At the HSE06 hybrid DFT level, manganese(II) oxide (Pca21, orthorhombic) shows a total magnetic moment per atom of 0.00 μB/atom. At the r2SCAN meta-GGA level, MAX-phase V2GaC shows a calculated bandgap energy of 0.00 eV. According to r2SCAN+U, NaCr2W2OF11 (C2, monoclinic) has a formation energy of -2.66 eV atom⁻¹. At the r2SCAN+U level, Ba2Mn2Fe7GaO16 (Pc, monoclinic) shows a calculated bandgap energy of 1.79 eV. At the r2SCAN meta-GGA level, AmCo2 (I41/amd, tetragonal) shows a K_0 of 91 GPa. According to r2SCAN meta-GGA, YNb3O6 (P-62m, hexagonal) has a rigidity modulus of 102 GPa and a Young's modulus of 256 GPa. According to r2SCAN meta-GGA, La3Y2Si5 (C2/m, monoclinic) has a total magnetic moment per atom of 0.02 μB/atom. At the r2SCAN+U+rVV10 level, V2O5 (P21/m) (no spin) shows a cell volume per atom of 12.9 A^3/atom. When V2O5 (Pmmn) is measured, the volume is 12.65 Å³/atom (diffraction).